Ta2ZnSn in No. 47 by PET-OMAD-S (machine-learned potential) -> V/N 17.4 Å³/atom
W2IrNi in No. 25 by MACE-MPA-0 (machine-learned potential) -> V/N 14.3 Å³/atom
Mg2CdZnO4 in No. 8 by GGA-PBE -> V/N 13.3 Å³/atom
NiAs-type IrSn in P63/mmc by PET-OMat-S (machine-learned potential) -> V/N 19.9 Å³/atom [measured: volume = 19.05 Å³/atom (diffraction)]